Simulation summary

| crystal | space group | case | method | remark | highest Γ-point phonon frequency [cm⁻¹] | measured |
|---|---|---|---|---|---|---|
| ZrGeO4 | Pmmm | - | MACE-MPA-0 (machine-learned potential) | without LO-TO splitting | 829 | ZrGeO4 (I41/a): highest zone-centre phonon 802 cm⁻¹ (powder, Raman spectroscopy) |
| NaCl-type LiBr | - | applied [001]–[110] shear of +3.6% | DFT-r2SCAN | without LO-TO splitting | 160 | LiBr (Fm-3m): highest zone-centre phonon 170 cm⁻¹ (film, far-infrared transmission) |
| CsCdBr3 | P63/mmc | +1% uniaxial strain along [0001], other dimensions held | DFT-PBEsol | without LO-TO splitting | 181 | - |
| AlCuSSe | R3m | - | DFT-PBE | without LO-TO splitting | 505 | - |
| In<sub>2</sub>SbP | P-4m2 | - | SevenNet-l3i5 (machine-learned potential) | without LO-TO splitting | 303 | - |
| hexagonal WS<sub>2</sub> | - | - | GFN1-xTB (tight binding) | without LO-TO splitting | 450 | highest zone-centre phonon 438 cm⁻¹ (at 300 K, by infrared reflectance, on a pressed pellet) |
| MgZnGa4O8 | F-43m | - | SevenNet-0+D3(BJ) (machine-learned potential) | without LO-TO splitting | 678 | - |
| trigonal Te | P3<sub>1</sub>21 | ε = +2% along [11-20], all other strain components zero | PBE+D3 | without LO-TO splitting | 128 | unstrained Te (crystalline tellurium (helical chains), P3121): highest zone-centre phonon 144 cm⁻¹ (Raman spectroscopy) |
| hcp Cu | P63/mmc | +2% biaxial strain in the (0001) plane, other dimensions held | DFT-PBEsol | without LO-TO splitting | 240 | - |
| intermetallic Co<sub>2</sub>Al<sub>13</sub>Sn | Amm2 | - | PET-OMat-S (machine-learned potential) | without LO-TO splitting | 364 | - |
| tin carbide (SnC) | R-3m | - | PET-OMat-S (machine-learned potential) | without LO-TO splitting | 805 | - |
| Ba3BPO3 | P63/mmc | -1% biaxial strain in the (0001) plane | DFT-PBEsol | without LO-TO splitting | 1199 | - |
| ThNi2H2 | P6/mmm | - | DFT-PBEsol | without LO-TO splitting | 1071 | - |
| NbSSe | - | sheet, -0.75% biaxial strain in its plane | GFN1-xTB (tight binding) | without LO-TO splitting | 334 | - |
| GaBAsSb | P3m1 | - | MACE-MPA-0 (machine-learned potential) | without LO-TO splitting | 486 | - |
| antiperovskite Sc<sub>3</sub>BPb | - | - | BLYP | without LO-TO splitting | 441 | - |
| h-MgO | - | - | DFT (LDA) | without LO-TO splitting | 551 | MgO (rocksalt, Fm-3m): highest zone-centre phonon 396 cm⁻¹ (single crystal, 300 K, infrared spectroscopic ellipsometry) |
| tin silicide (SnSi<sub>7</sub>) | P-43m | ε = +1.5% along [110], all other strain components zero | DFT-r2SCAN | without LO-TO splitting | 483 | - |
| NbBGe2 | P3m1 | - | PET-OMat-S (machine-learned potential) | without LO-TO splitting | 454 | - |
| Pb2SnZrO6 | P4/mmm | - | SevenNet-l3i5 (machine-learned potential) | without LO-TO splitting | 712 | - |
| lanthanum antimonide (LaSb) | Fm-3m | in the ErSb lattice | DFT-PBE | without LO-TO splitting | 155 | - |
| rock-salt AlN | - | under biaxial strain of +1.6% in the (111) plane, other dimensions fixed | MEAM (force field) | without LO-TO splitting | 400 | AlN (F-43m): highest zone-centre phonon 646 cm⁻¹ (film, infrared spectroscopic ellipsometry) |
| rubidium indium selenide (RbInSe) | Cmcm | - | MACE-MPA-0 (machine-learned potential) | without LO-TO splitting | 119 | - |
| BN | - | free-standing 2D crystal | PET-OMAD-S (machine-learned potential) | without LO-TO splitting | 1338 | - |